Calculated properties

LaSc5GaN7 [Cm] | DFT-LDA (remark: doubtful: it includes the strain energy of another functional's geometry) | formation enthalpy: -1.9 eV per atom
Cr1 Mo2 N4 Ti1 [P2/m, monoclinic] | GGA-PBEsol | N(E) within ~0.4 eV of E_F: 0.548 states/eV per atom | largest local spin magnetic moment μ_spin: 2.534 Bohr magnetons
BaIrO3 [Pm-3m] | DFT-LDA | N(E) within ~0.2 eV of E_F: 0.941 states/eV per atom
Ni3O4 [Fd-3m], +2% biaxial strain in the (001) plane | r²SCAN | N(E) within ~0.4 eV of E_F: 0.628 states/eV per atom | total energy per atom referenced to zero strain: 4.903 meV atom⁻¹ | average in-plane stress (tensile positive): 3.939 GPa
O4 V2 Zn1 [I4_1/amd, tetragonal], +2.4% uniaxial strain along [110] | PET-OMat-S (machine-learned potential) | volume per atom: 11 Å^3/atom [observed: unstrained O4 V2 Zn1 (Fd-3m): volume = 10.62 Å³/atom (diffraction)]
Co2 Ni1 Ru1 Si8 [C2/m, monoclinic] | PET-OMat-S (machine-learned potential) | formation enthalpy: -0.4 eV per atom
1T-HfS2 | optB88-vdW | C33: 41.42 GPa | C44: 10.55 GPa
Mo1 O4 Ta1 [P2_1/c, monoclinic] | vdW-DF-cx | largest local spin magnetic moment μ_spin: 2.244 Bohr magnetons
MoSeTe, sheet, +1.5% uniaxial strain in its plane, at right angles to a shortest lattice vector | rSCAN | CBM effective mass: 0.55 m₀
Al1 Cd1 In1 Te4 [I-4, tetragonal], at 1 GPa | GGA-PBEsol | calculated E_g: 1.1 eV
Zn4S3Se [P3m1] | r2SCAN+D3(BJ)-ATM | volume per atom: 20 Å^3/atom
Mn1 O2 [Pnnm, orthorhombic] | DFT-LDA | total magnetic moment per atom: 0.0 μ_B/atom